Compound & Symmetry & System & Method & Remark & Result & measured \\
\hline
Zr2InAl & I-4m2 & (100) surface, 8.3 Å film & BLYP & - & E_vac − E_F 3.42 eV & - \\
GaInTe & - & (11-20)-oriented slab, roughly 8 angstroms thick & DFT-LDA & - & average DOS within approximately ±0.2 eV of the Fermi level 0.295 states/eV per atom & - \\
hexagonal CuPd2Pt6 & P-6m2, No. 187 & - & r2SCAN+SOC & - & average DOS within approximately ±0.4 eV of the Fermi level 1.157 states/eV per atom & - \\
B-tantalum pentoxide & C2/c, No. 15 & Cd_Ta defect, 1-in-8 replacement & r2SCAN+rVV10 & - & net spin magnetisation per cell 3 μB; largest atomic spin magnetic moment 1.135 μB & - \\
Ba3Sr2Al5Sn & P-6m2 & - & r2SCAN meta-GGA & - & average DOS within approximately ±0.4 eV of the Fermi level 0.405 states/eV per atom & - \\
tetragonal CrInFBr2 & P4/mmm, No. 123 & neutral In_Cr defect, 30-atom supercell & r2SCAN+rVV10 & - & average DOS within approximately ±0.4 eV of the Fermi level 0.131 states/eV per atom; net spin magnetisation per cell 19.03 μB; largest atomic spin magnetic moment 3.189 μB & - \\
NiSi & - & (001) film, about 8 Å thick & MGGAC & - & E_vac − E_F 4.54 eV & - \\
hexagonal IrV2C & P63/mmc, No. 194 & neutral antisite vanadium on the Ir sublattice, 32-atom supercell & r2SCAN meta-GGA & - & average DOS within approximately ±0.4 eV of the Fermi level 0.627 states/eV per atom & - \\
trigonal neptunium trihydride & P-3m1, No. 164 & neutral V_H defect (site 1 of 3), supercell size: 48 atoms, chemical potential limit: H-rich & PBEsol+D3(BJ)-ATM & doubtful: it includes the strain energy of another functional's geometry & defect formation energy 0.03 eV & - \\
MgAgCu2 & I-4m2 & neutral Cu-on-Ag antisite, 32-atom cell & HSE06 hybrid DFT & - & average DOS within approximately ±0.4 eV of the Fermi level 0.232 states/eV per atom & - \\
LiAuS2 & C2/m & (100) surface, 13.4 Å film & HSE06 hybrid DFT & - & ionization potential (IP) 6.43 eV & - \\
TaNbNi2Si2 & Pmn21 & - & r2SCAN meta-GGA & - & aggregate shear-wave velocity V_S 3.378 km/s; θ_D from the mean sound velocity 474.0 K & - \\
tetragonal AlGaNP & P-4m2, No. 115 & - & HISS & - & average DOS within approximately ±0.4 eV of the Fermi level 0.012 states/eV per atom & - \\
tetragonal Nb7BaO9 & P4/mmm, No. 123 & - & r2SCAN meta-GGA & - & unit-cell parameter a 4.201 angstrom; length of lattice vector c 12.45 angstrom & a = 4.195, c = 12.426 Å (diffraction) \\
monoclinic Al5Ga2GeSb8 & C2, No. 5 & intermediate pair & r2SCAN meta-GGA & - & E_int of the pair (< 0 for attraction) -0.007 eV & - \\
monoclinic VSi2O6 & C2/c, No. 15 & (0 0 1) facet, 10.0-Å-thick slab & CHGNet 0.3.0 (machine-learned potential) & - & E_surf 1.00 J m⁻² & - \\